Formula; Symmetry; Case; Method; Remark; Theoretical band gap [eV]; measured
zinc aluminate spinel; -; -; MGGAC; -; 5.0; -
ordered Pd4Te0.5S0.5; P-4; shear strain of +4.5% between the [110] and [001] directions; TM; -; 0.0; -
1T-titanium diselenide; P-3m1; -0.75% [11-20] uniaxial strain; HSE06+D3(BJ); -; 0.0; unstrained TiSe2 (1T, normal state (1x1x1), P-3m1): band gap 0.08 eV (300 K, ARPES)
Ca3LaTe4; Cmmm; -; PBEsol; -; 0.0; -
ordered Sn0.75Si0.25; Imm2; -; rVV10; -; 0.0; -
ordered Mg1.5Zn0.5Pd; Cmmm; -; LDA; -; 0.0; -
carbon dioxide; Pbcn; -; DD-r2SCANH; -; 12.0; -
ZnSe; P63mc; -1.6% uniaxial strain along [11-20]; HISS; -; 2.9; unstrained ZnSe (F-43m): band gap 2.8 eV (bulk)
barium selenide; P63/mmc; -; WC; -; 2.2; BaSe (cubic): band gap 3.6 eV (70 K, direct)
Cu3GaTi2; Cmmm; -; PBEsol+DMFT; -; 0.0; -
Bi2NbSi2Zr; P4mm; -2.4% [001] uniaxial strain; PBEsol; -; 0.0; -
orthorhombic molybdenum hexafluoride; -; +1.5% [001] uniaxial strain; HSE06+D3(BJ); -; 5.8; -
CuPd2Zr3; Cmmm; at the lattice parameters of Zr3Co2Cu; vdW-DF3-opt2; -; 0.0; -
Au5Cr3; Cmmm; -; HISS; not the ground state; 0.0; -
BaSb3; P21/c; at 2 GPa; TASK; -; 0.9; -
ScPbIO6; P312; on the lattice of GaPbIO6; GW (G₀W₀@HSE06); -; 4.8; -
MgC2; P42/mnm; +3% biaxial strain in the (100) plane; LDA; -; 2.6; -
ordered In0.5Ga0.5Cl3; C2; at the lattice parameters of InAlCl6; RS-DDH; -; 6.3; -
C4Ti2VZr; C2/m; under biaxial strain of -2.4% in the (001) plane; r²SCAN; -; 0.0; -
Hf2NbSe2Te4; P3m1; at the lattice parameters of NbMo2Se2Te4; rVV10; -; 0.0; -
IrMo3Ta4; Pmmm; -; HSE06; -; 0.0; -
scandium disilicide; P6/mmm; -; r²SCAN; -; 0.0; -
C6H9N3S2; P21; -2.4% biaxial strain in the (001) plane; HSE06+D3(BJ); -; 2.8; -
S6Se2TaW3; P3m1; -; optB88-vdW; -; 0.0; -
Al2Co3; P4/mmm; under biaxial strain of +1.5% in the (001) plane, other dimensions fixed; PBEsol+DMFT; -; 0.0; -
Ac2FeNaO6; Fm-3m; -; HISS; not the ground state; 3.0; -
C6H4N2Se; P21/c; at 1.5 GPa; DD-RSH-CAM; -; 5.5; -
CrPd6Rh; P4/mmm; under biaxial strain of -1% in the (110) plane; PBEsol; doubtful; 0.0; -
ordered Sn0.5Ge0.5Pb2; Cm; -; LDA; -; 0.0; -
Al4Ga4SSe7; P3m1; under biaxial strain of +4.5% in the (0001) plane; r2SCAN+D3(BJ); -; 0.5; -
ZnGaAsS; R3m; -1.6% biaxial strain in the (0001) plane; HSE06; -; 1.8; -
Cl4HK5; R-3m; -; PBEsol; -; 3.4; -